Calculated properties

According to strained cells' levels (r2SCAN, without spin-orbit coupling), ordered CuGa$_{0.5}$Al$_{0.5}$O$_{2}$ (space group P$\bar{3}$m1, no. 164) (temperature: 300, bands: hse06, carriers: holes, doping: 19) has a holes' deformation potential of 2.4 eV. At the r2SCAN+rVV10 level, dolomite-type Mg$_{0.5}$Cd$_{0.5}$CO$_{3}$ shows a magnetic moment of 0.0 μB/atom. According to Boltzmann equation in PET-MAD, on a structure that the potential relaxed and DFT didn't, with Ca's mass set to 87.6, two-layer pseudowollastonite (CaSiO$_{3}$) (space group C2/c, no. 15) (temperature: 300, mass of: Ca, mass: 87.6) has a mean lattice thermal conductivity at 300 K by the Boltzmann equation in a learned potential, with one element's mass changed of 1.19 W/(m K), a lattice thermal conductivity in its best direction at 300 K by the Boltzmann equation in a learned potential, with one element's mass changed of 1.30 W/(m K), a lattice thermal conductivity in its worst direction at 300 K by the Boltzmann equation in a learned potential, with one element's mass changed of 1.08 W/(m K), a ratio of the best direction's lattice thermal conductivity to the worst's at 300 K by the Boltzmann equation in a learned potential, with one element's mass changed of 1.20, a mean lattice thermal conductivity with one isotope of each element at 300 K by the Boltzmann equation in a learned potential, with one element's mass changed of 1.19 W/(m K) and a mean width of the phonons, as a share of their frequency, at 300 K by the Boltzmann equation in a learned potential, with one element's mass changed of 6.75 %. According to Boltzmann equation in the hybrid HSE06, with Sc's mass set to 167.3, Sc$_{2}$GaTe (space group Cmcm, no. 63) (temperature: 300, grain: 20, mass of: Sc, mass: 167.3) (remark: without scattering by electrons; metallic, and in good metals electrons carry most of the heat; the lattice part leaves out scattering by electrons, so may be too high) has a mean lattice thermal conductivity at 300 K by the Boltzmann equation in HSE06, with one element's mass changed of 4.64 W/(m K), a lattice thermal conductivity in its best direction at 300 K by the Boltzmann equation in HSE06, with one element's mass changed of 6.18 W/(m K), a lattice thermal conductivity in its worst direction at 300 K by the Boltzmann equation in HSE06, with one element's mass changed of 1.94 W/(m K), a ratio of the best direction's lattice thermal conductivity to the worst's at 300 K by the Boltzmann equation in HSE06, with one element's mass changed of 3.19, a mean lattice thermal conductivity with one isotope of each element at 300 K by the Boltzmann equation in HSE06, with one element's mass changed of 4.68 W/(m K) and a lattice thermal conductivity along a at 300 K by the Boltzmann equation in HSE06, with one element's mass changed of 5.81 W/(m K). According to r2SCAN, BaZnO$_{2}$ (space group P3$_{1}$21, no. 152) has a volume of 17 Å³/atom. When BaZnO2 (P3121) is measured, the volume is 17.00 Å³/atom (diffraction). According to r2SCAN+rVV10, In$_{4}$As$_{3}$S (space group I$\bar{4}$2m, no. 121) has a density of 5.19 g/cm³, an energy above competing phases of 112 meV/atom, a cohesive energy of 3.19 eV/atom and a states at Fermi level of 0.25 per eV per atom. According to r2SCAN, Nd$_{2}$Zr$_{2}$O$_{7}$ (space group Fd$\bar{3}$m, no. 227) has a shear modulus of 94 GPa and a Young's modulus of 240 GPa. In experiments on it, the shear modulus is 86 GPa (powder) and the Young's modulus is 162 GPa (293 K). According to HSE06, CrPSe$_{2}$S$_{2}$ (space group C2/m, no. 12) has a calculated least direct gap of 1.46 eV. At the r2SCAN+rVV10 level, LiAg$_{2}$AsSe$_{4}$ (space group I$\bar{4}$2m, no. 121) shows a magnetic moment of 0.0 μB/atom. At the r2SCAN+rVV10 level, Ag$_{2}$SnSe$_{2}$S (space group Cmc2$_{1}$, no. 36) shows a ratio of r2SCAN's gap to the mean electron mass of 2.64 eV/mₑ. At the HSE06 level, TmVO$_{4}$ (space group I4$_{1}$/amd, no. 141) (remark: 4f levels left out) shows a calculated band gap of 4.5 eV. When TmVO4 (I41/amd) is measured, the band gap is 3.7 eV (optical measurement). At the r2SCAN level, Mg3TiNi2 (space group Fd-3m) shows a product of λ and the phonons' mean square energy in r2SCAN, with any correction for spin-orbit coupling of 122 meV² and a logarithmic mean energy of the phonons that couple of 22.9 meV. According to r2SCAN+rVV10, calibrated, Sn$_{5}$S$_{6}$ (space group C2/m, no. 12) (element: Sn) has an isomer shift of ¹¹⁹Sn of 3.10 mm/s. According to AMSET without the carriers' screening of phonons (r2SCAN's bands fitted to HSE06's, with spin-orbit coupling), rocksalt CaTe has a mobility of electrons at 600 K by AMSET of 23 cm²/(V s), a peak power factor with electrons at 600 K by AMSET of 12.0 μW/(cm K²), a Seebeck coefficient with 10¹⁹ electrons per cm³ at 600 K by AMSET of -371 μV/K, a peak figure of merit with electrons at 600 K for an assumed lattice of 0.48, a mobility of electrons at 600 K by AMSET along the second-best axis of 23 cm²/(V s) and a rate at which polar phonons scatter electrons in the pure crystal at 600 K of 208.7 per ps. At the r2SCAN level, cubic antiperovskite Mg$_{3}$SbN shows a bulk modulus of 86 GPa. According to r2SCAN, with independent particles, Ca$_{5}$Bi$_{3}$ (space group P6$_{3}$/mcm, no. 193) has a film's extinction coefficient k at 193 nm of 1.73 and a film's refractive index n at 193 nm of 0.95.